Simulation summary

At the r²SCAN, for the best-conducting or the mean polarisation level, trigonal BaY₂Te₃ (#164) shows an energy ħω_pl of the lowest plasma resonance (highest-conductivity or mean polarisation) of 1.81 eV.
At the r²SCAN level, hexagonal YGa₂ (#191) shows a root-mean-square band velocity at E_F of 7.03 10⁵ m/s, a plasma energy along the a direction of 5.05 eV, a plasma frequency for light polarized along b of 5.05 eV and a plasma frequency along the c axis of 4.18 eV.
At the r²SCAN level, rhombohedral NaGa₂As₂ (#166) shows a volume per atom of 22.9 Å³ per atom.
At the r²SCAN+rVV10 level, the (20-23) surface of α-MnTe (P63/mmc) shows an ionization potential of 4.79 eV. Experiment gives MnTe (P63mc) an ionisation energy of 5 eV (film, UPS work function plus XPS valence-band maximum).
At the r²SCAN+rVV10 level, rhombohedral BaSn₂P₂ (#166) shows a crystal density of 5.30 g cm⁻³, an energy relative to competing phases of 6 meV/atom and a cohesive energy of 3.86 eV/atom.
At the r²SCAN+rVV10 level, monoclinic ordered KIn₀.₅Al₀.₅Sn₂ (#9) (temperature: 300) shows a lattice thermal conductivity along [001] at 300 K obtained by solving the BTE with r2SCAN force constants of 1.04 W/(m K).
At the HSE level, monoclinic MgIn₂P₁₂N₂₂ (#6) (temperature: 300) shows a directionally averaged lattice thermal conductivity κ_L of the isotopically pure crystal at 300 K from the HSE06 phonon BTE of 20.81 W/(m K), a 4-phonon scattering normalised by total scattering for heat-transporting modes at 300 K (phonon Boltzmann equation, HSE06 hybrid DFT) of 2.9 % and a phonon MFP at 50% of cumulative κ_L at 300 K from the HSE06 Boltzmann transport equation of 271.8 nm.
At the r²SCAN level, a triclinic ordered Zr₀.₅Ti₀.₅Ta₂O₄N₂(102̄) slab (#2) shows a surface energy of 1.31 J/m2.
According to Meep, on r²SCAN+rVV10, BiInS2 (C2/m) has a wire-grid polarizer extinction ratio at 193 nm of 24.3 dB and a 193 nm transmittance as a wire-grid polarizer of 28 %.
At the TASK level, orthorhombic ordered InSe₀.₂₅S₀.₇₅ (#31) shows a calculated energy gap of 1.93 eV.
According to r²SCAN+rVV10, orthorhombic Hg₂ZnIn₆P₇S₂ (#44) has a magnetic moment per atom of 0.00 Bohr magnetons per atom.
According to r²SCAN, tetragonal Er₂BiThO₄ (#123) has a formation energy from the elements of -3.42 eV/atom.